Calculated properties

| compound | symmetry | case | experiment | theory | cell volume per atom [A^3/atom] |
|---|---|---|---|---|---|
| YAgO₂ | P6₃/mmc | +3.6% isotropic strain within the (0001) plane | - | PET-OMAD-S+D3(BJ) (machine-learned potential) | 16.6 |
| Al6Sb5As | Pm | +1.5% uniaxial strain along [100] | - | PET-MAD-S 1.6 (machine-learned potential) | 28.6 |
| MnSiO₃ | R-3 | - | MnSiO3 (P-1): volume = 11.60 Å³/atom (diffraction) | SevenNet-0 (machine-learned potential) | 9.9 |
| HfZr₂N₃ | P-3m1 | uniaxially strained by -1.2% along [11-20] | - | PBEsol | 11.6 |